1. K2TaNbO6 (P4mm, no. 99), biaxial ε_∥ = -2%, (001) plane: DFT-PBE lattice constant a 3.931 Å, lattice constant c 8.579 Å, density 5.612 g/cm³, mean distance to the nearest neighbour 2.087 Å, shortest distance from Nb to its first shell of neighbours 1.838 Å, longest distance from Nb to its first shell of neighbours 2.451 Å
2. Sr2HfNbO6 (P4/mmm, no. 123), uniaxial strain ε = +1.5% along [110]: DFT (LDA) lattice constant a 5.729 Å, lattice constant c 4.015 Å, density 6.838 g/cm³, mean distance to the nearest neighbour 2.169 Å, shortest distance from Sr to its first shell of neighbours 2.839 Å, longest distance from Sr to its first shell of neighbours 2.865 Å
3. CsCl-type CoSi (Pm-3m), at 1.5 GPa: DFT-PBEsol lattice constant a 2.746 Å, density 6.979 g/cm³, mean distance to the nearest neighbour 2.378 Å, mean distance from the Co site to its 8 nearest neighbours 2.378 Å; vs measured: CoSi (P213) at ambient pressure: density 6.56 g/cm³ (300 K)
4. Zn2STe (R3m, no. 160), biaxial ε_∥ = -0.8%, (0001) plane: DFT-PBEsol lattice constant a 4.014 Å, lattice constant c 19.96 Å, density 5.195 g/cm³, mean distance to the nearest neighbour 2.393 Å, shortest distance from Zn to its first shell of neighbours 2.307 Å, longest distance from Zn to its first shell of neighbours 2.622 Å
5. CeBi2FeO6 (R3, no. 146), external pressure of 20 GPa: DFT-PBEsol lattice constant a 5.795 Å, lattice constant c 12.14 Å, density 10.02 g/cm³, mean distance to the nearest neighbour 2.003 Å, mean distance from the Ce site to its 6 nearest neighbours 2.202 Å
6. BaLaAuSi3 (Amm2, no. 38): DFT-r2SCAN lattice constant a 4.293 Å, lattice constant b 9.319 Å, lattice constant c 14.62 Å, density 6.328 g/cm³, mean distance to the nearest neighbour 2.703 Å
7. AlCl3 (C2/m, no. 12): PBE+D3(BJ) lattice constant a 5.944 Å, lattice constant b 10.29 Å, lattice constant c 6.191 Å, density 2.462 g/cm³, mean distance to the nearest neighbour 2.332 Å, β of the conventional cell 108.2 °; vs measured: a = 5.914, b = 10.234, c = 6.148 Å (diffraction structure refinement, on the paper's own axes), density 2.44 g/cm³ (D015)
8. Ti2SiGeN4O2 (P1), -1% biaxial strain in the (001) plane: DFT-PBEsol lattice constant a 5.113 Å, lattice constant b 5.610 Å, lattice constant c 5.723 Å, density 3.227 g/cm³, mean distance to the nearest neighbour 1.753 Å, shortest distance from Si to its first shell of neighbours 1.647 Å
9. Mn2PtCo (C2/m, no. 12), external pressure of 7.5 GPa: DFT-PBEsol lattice constant a 8.297 Å, lattice constant b 2.547 Å, lattice constant c 4.307 Å, density 13.50 g/cm³, mean distance to the nearest neighbour 2.391 Å, mean distance from the Pt site to its 12 nearest neighbours 2.538 Å
10. MgZnPI, two-dimensional structure: DFT (LDA) lattice constant a 4.010 Å, mean distance to the nearest neighbour 2.466 Å, height between the outermost atoms 4.047 Å, shortest distance from I to its first shell of neighbours 2.846 Å, longest distance from I to its first shell of neighbours 2.846 Å
11. Sc5TiN6 (P-3m1, no. 164): DFT-PBEsol lattice constant a 3.118 Å, lattice constant c 15.33 Å, density 4.586 g/cm³, mean distance to the nearest neighbour 2.191 Å
12. HfW3Mo2N6 (C2/m), -3.6% biaxial strain in the (001) plane: DFT-PBE lattice constant a 14.40 Å, lattice constant b 2.793 Å, lattice constant c 5.904 Å, density 14.07 g/cm³, mean distance to the nearest neighbour 2.158 Å, shortest distance from Mo to its first shell of neighbours 2.148 Å
13. LaSbRu2O6 (R3, no. 146): DFT-PBE lattice constant a 5.720 Å, lattice constant c 13.15 Å, density 7.472 g/cm³, mean distance to the nearest neighbour 2.107 Å
14. Bi2Br3I3, two-dimensional structure, +2.4% in-plane uniaxial strain perpendicular to the shortest lattice vector: DFT-PBE lattice constant a 7.525 Å, lattice constant b 13.50 Å, mean distance to the nearest neighbour 2.973 Å, height between the outermost atoms 3.749 Å, shortest distance from Br to its first shell of neighbours 2.894 Å, longest distance from Br to its first shell of neighbours 2.947 Å
15. rutile GeO2: DFT-PBE lattice constant a 4.486 Å, lattice constant c 2.908 Å, density 5.937 g/cm³, mean distance to the nearest neighbour 1.901 Å, shortest distance from O to its first shell of neighbours 1.901 Å, longest distance from O to its first shell of neighbours 1.948 Å; vs measured: a = 4.396, c = 2.863 Å (tetragonal), density 6.286 g/cm³ (rutile, 293 K, X-ray)
16. KYS2 (R-3m, no. 166), external pressure of 2 GPa: DFT-PBE lattice constant a 3.996 Å, lattice constant c 21.67 Å, density 3.194 g/cm³, mean distance to the nearest neighbour 2.842 Å, shortest distance from K to its first shell of neighbours 3.139 Å, longest distance from K to its first shell of neighbours 3.139 Å; vs measured: KYS2 (R-3m) at ambient pressure: a = 4.022, c = 21.884 Å (293 K, diffraction)
17. hexagonal MoP, biaxial ε_∥ = +1%, (0001) plane: DFT-PBE lattice constant a 3.275 Å, lattice constant c 3.177 Å, density 7.141 g/cm³, mean distance to the nearest neighbour 2.470 Å, shortest distance from Mo to its first shell of neighbours 2.470 Å, longest distance from Mo to its first shell of neighbours 2.470 Å; vs measured: unstrained MoP (P-6m2): density 7.34 g/cm³; unstrained MoP (WC type, P-6m2): a = 3.23, c = 3.2 Å
18. Zn2PCl (P3m1), -1.2% biaxial strain in the (0001) plane: PBE+D3(BJ) lattice constant a 3.913 Å, lattice constant c 6.554 Å, density 3.768 g/cm³, mean distance to the nearest neighbour 2.330 Å, shortest distance from Cl to its first shell of neighbours 2.537 Å, longest distance from Cl to its first shell of neighbours 2.537 Å
19. GaAlNP (R3m, no. 160), external pressure of 4 GPa: DFT-PBE lattice constant a 3.499 Å, lattice constant c 17.39 Å, density 3.828 g/cm³, mean distance to the nearest neighbour 2.029 Å, shortest distance from Ga to its first shell of neighbours 2.102 Å, longest distance from Ga to its first shell of neighbours 2.326 Å
20. Sn3S5Se (P3m1, no. 156), uniaxial strain ε = +1.5% along [0001]: PBE+D3(BJ) lattice constant a 3.688 Å, lattice constant c 17.73 Å, density 4.734 g/cm³, mean distance to the nearest neighbour 2.599 Å, shortest distance from Se to its first shell of neighbours 2.684 Å, longest distance from Se to its first shell of neighbours 2.684 Å
21. TiGe2O6 (C2, no. 5), biaxial ε_∥ = +1.5%, (001) plane: DFT-PBEsol lattice constant a 9.648 Å, lattice constant b 5.051 Å, lattice constant c 5.740 Å, density 3.434 g/cm³, mean distance to the nearest neighbour 1.753 Å, shortest distance from Ti to its first shell of neighbours 1.801 Å
22. Sn2Ge2SSe3 (Pm, no. 6), biaxial ε_∥ = +3%, (001) plane: r2SCAN+rVV10 lattice constant a 9.344 Å, lattice constant b 4.033 Å, lattice constant c 10.96 Å, density 5.242 g/cm³, mean distance to the nearest neighbour 2.587 Å, shortest distance from Ge to its first shell of neighbours 2.409 Å
23. wurtzite-derived ZnSiN2: DFT-PBE lattice constant a 5.290 Å, lattice constant b 6.312 Å, lattice constant c 5.077 Å, density 4.760 g/cm³, mean distance to the nearest neighbour 1.831 Å; vs measured: a = 5.246, b = 6.28, c = 5.022 Å (powder XRD, on the paper's own axes)
24. TaNb2N3 (R32, no. 155), biaxial ε_∥ = -1%, (0001) plane: DFT-PBEsol lattice constant a 5.026 Å, lattice constant c 8.620 Å, density 10.80 g/cm³, mean distance to the nearest neighbour 2.203 Å, shortest distance from Nb to its first shell of neighbours 2.205 Å, longest distance from Nb to its first shell of neighbours 2.214 Å
25. BaMnO3 (P63mc): DFT-PBEsol lattice constant a 5.640 Å, lattice constant c 4.862 Å, density 5.957 g/cm³, mean distance to the nearest neighbour 2.083 Å, shortest distance from Ba to its first shell of neighbours 2.832 Å, longest distance from Ba to its first shell of neighbours 3.548 Å; vs measured: a = 5.7, c = 4.816 Å (powder X-ray diffraction), density 6.06 g/cm³ (α, BaNiO3 type, pycnometry)
26. In3Ga (Cmmm, no. 65), external pressure of 4 GPa: DFT-PBEsol lattice constant a 4.439 Å, lattice constant b 4.800 Å, lattice constant c 8.283 Å, density 7.794 g/cm³, mean distance to the nearest neighbour 2.979 Å, shortest distance from In to its first shell of neighbours 2.920 Å
27. cubic double perovskite Ba2CaOsO6: DFT-PBEsol (remark: not the ground state) lattice constant a 8.322 Å, density 6.926 g/cm³, mean distance to the nearest neighbour 2.159 Å, shortest distance from Ba to its first shell of neighbours 2.946 Å, longest distance from Ba to its first shell of neighbours 2.946 Å; vs measured: a = 8.319 Å (double perovskite)
28. Sc2AlGa3N6 (Cm, no. 8), external pressure of 3 GPa: DFT-PBE lattice constant a 9.536 Å, lattice constant b 4.395 Å, lattice constant c 6.075 Å, density 5.651 g/cm³, mean distance to the nearest neighbour 2.085 Å, shortest distance from N to its first shell of neighbours 2.038 Å
29. WMoAl10 (P312): DFT-r2SCAN lattice constant a 4.866 Å, lattice constant c 8.829 Å, density 5.041 g/cm³, mean distance to the nearest neighbour 2.735 Å, shortest distance from W to its first shell of neighbours 2.734 Å, longest distance from W to its first shell of neighbours 2.809 Å
30. Ge2SSe, two-dimensional structure, uniaxial strain of +4% parallel to the shortest primitive vector: DFT-PBEsol lattice constant a 4.002 Å, lattice constant b 3.928 Å, mean distance to the nearest neighbour 2.431 Å, height between the outermost atoms 2.494 Å, shortest distance from Se to its first shell of neighbours 2.502 Å, longest distance from Se to its first shell of neighbours 2.690 Å
31. FeCo3 (Pmmm, no. 47): DFT-PBEsol lattice constant a 2.468 Å, lattice constant b 3.475 Å, lattice constant c 4.936 Å, density 9.125 g/cm³, mean distance to the nearest neighbour 2.442 Å
32. Mn3Co6Ga2Sn (P-3m1), -2.4% uniaxial strain along [0001]: DFT-PBEsol lattice constant a 4.066 Å, lattice constant c 9.705 Å, density 9.281 g/cm³, mean distance to the nearest neighbour 2.381 Å, shortest distance from Mn to its first shell of neighbours 2.350 Å, longest distance from Mn to its first shell of neighbours 2.888 Å